Calculated properties

crystal & symmetry & case & method & result & lab value \\
\hline
monoclinic CaP$_2$O$_4$F$_4$ & C2/c & - & r2SCAN+rVV10 & computed smallest valence-to-conduction band separation at the same k-point 6.54 eV & - \\
orthorhombic K$_2$CuPtO$_4$ & Cmmm & - & r2SCAN & formation energy per atom -1.1 eV/atom & - \\
orthorhombic K$_2$HgSe$_2$ & Ibam & non-spin-polarized & r2SCAN+rVV10 & bulk elastic modulus 23 GPa & - \\
monoclinic SrCrTeO$_6$ & C2 & - & r2SCAN+U & net spin moment 0.0 μB per atom & - \\
orthorhombic Ce$_3$ThO$_8$ & Cmmm & - & HSE06 & computed energy band gap 3.4 eV & - \\
TlAgTe2 & I-42d & - & HSE06 & volume 35 A^3/atom & TlAgTe2 (I-4m2): volume 29.23 Å³/atom (diffraction) \\
triclinic Mn$_3$S$_{16}$ & P$\bar{1}$ & - & PBE & volume 28 A^3/atom & - \\
tetragonal CsTl$_2$TaS$_4$ & P$\bar{4}$2c & - & r2SCAN & formation energy per atom -1.0 eV/atom & - \\
tetragonal LaTeCl & P4/nmm & - & r2SCAN+rVV10 & computed energy band gap 0.9 eV & - \\
orthorhombic YbAu & Pnma & - & r2SCAN & formation energy per atom -0.9 eV/atom & - \\
cubic K$_2$MoCl$_6$ & Fm$\bar{3}$m & - & PBE & net spin moment 0.2 μB per atom & - \\
tetragonal BeV$_2$N$_4$ & I$\bar{4}$2d & - & r2SCAN & formation energy per atom -0.8 eV/atom & - \\
orthorhombic TiCuBe & Imma & - & r2SCAN & net spin moment 0.5 μB per atom & - \\
trigonal EuSi(PO$_4$)$_2$ & P$\bar{3}$ & - & r2SCAN & crystal density 4.51 g/cm^3; E$_{hull}$ (compound itself excluded from the hull) 45 meV atom⁻¹; cohesion energy 5.80 eV/atom & - \\
trigonal Cs$_2$Ba$_3$Sn$_{12}$ & P$\bar{3}$1m & - & r2SCAN & crystal density 4.99 g/cm^3; E$_{hull}$ (compound itself excluded from the hull) 94 meV atom⁻¹; cohesion energy 3.14 eV/atom; DOS(E$_F$) 0.58 per eV per atom & - \\
tetragonal KSr$_2$NbS$_5$ & I4/mcm & - & r2SCAN & net spin moment 0.0 μB per atom & - \\
orthorhombic MgGa$_2$SiN$_4$ & Pmn2$_1$ & - & PBE & volume 11 A^3/atom & - \\
TaZn3 & Pm-3m & - & r2SCAN & crystal density 10.67 g/cm^3; E$_{hull}$ (compound itself excluded from the hull) 14 meV atom⁻¹; cohesion energy 3.20 eV/atom; DOS(E$_F$) 0.29 per eV per atom & - \\
rhombohedral NaDySe$_2$ & R$\bar{3}$m & - & r2SCAN+rVV10 & volume 25 A^3/atom & - \\
cubic Mn$_3$IrC & Pm$\bar{3}$m & transition: Néel & r2SCAN & energy of the spin-disordered state relative to the magnetically ordered state 59 meV per spin; fraction of the local moment magnitude retained in the spin-disordered state 102 %; pressure difference Δp (magnetically disordered minus ordered) 2.4 GPa & - \\
tetragonal Zn$_4$BeTe$_5$ & I$\bar{4}$ & - & r2SCAN+rVV10 & net spin moment 0.0 μB per atom & - \\
MnCuAs & P-62m & - & PBE & crystal density 7.18 g/cm^3; E$_{hull}$ (compound itself excluded from the hull) 154 meV atom⁻¹; cohesion energy 3.48 eV/atom; DOS(E$_F$) 0.36 per eV per atom & - \\
cubic LuAg$_2$Zn & Fm$\bar{3}$m & - & r2SCAN & crystal density 10.16 g/cm^3; cohesion energy 3.09 eV/atom; DOS(E$_F$) 0.51 per eV per atom & - \\
orthorhombic TlMnCl$_3$ & Pnma & - & r2SCAN+U+rVV10 & volume 25 A^3/atom & - \\
tetragonal K$_2$TcO$_4$ & I4/mmm & - & HSE06 & computed energy band gap 1.4 eV & - \\
rhombohedral In$_2$Cr$_3$O$_{12}$ & R32 & - & r2SCAN+U & computed energy band gap 2.7 eV & - \\
rhombohedral NiTcCl$_6$ & R$\bar{3}$ & transition: Curie & r2SCAN+rVV10 fit to orders, Monte Carlo & Curie temperature from energy mapping 200 K & - \\
CuAu-ordered In$_{0.5}$Ga$_{0.5}$Sb & P$\bar{4}$m2 & - & r2SCAN & net spin moment 0.0 μB per atom & - \\
orthorhombic Cs$_3$Er$_2$Sb$_3$ & Cmcm & - & r2SCAN & volume 44 A^3/atom & - \\
Cs2PtI2Cl4 & I4/mmm & - & r2SCAN+rVV10 & volume 32 A^3/atom & - \\
hexagonal Li$_2$MgS$_2$ & P6$_3$mc & - & r2SCANh & computed smallest valence-to-conduction band separation at the same k-point 4.77 eV; crystal density 1.81 g/cm^3; E$_{hull}$ (compound itself excluded from the hull) 31 meV atom⁻¹ & - \\
tetragonal U$_3$Bi$_2$N$_2$ & I4/mmm & - & r2SCAN & maximum local magnetic moment 2.73 μB; saturation magnetization 0.46 T; absolute value of the spin polarization at E$_F$ 80 %; energy of the lowest non-ferromagnetic order relative to the ferromagnetic state 11 meV per magnetic atom & - \\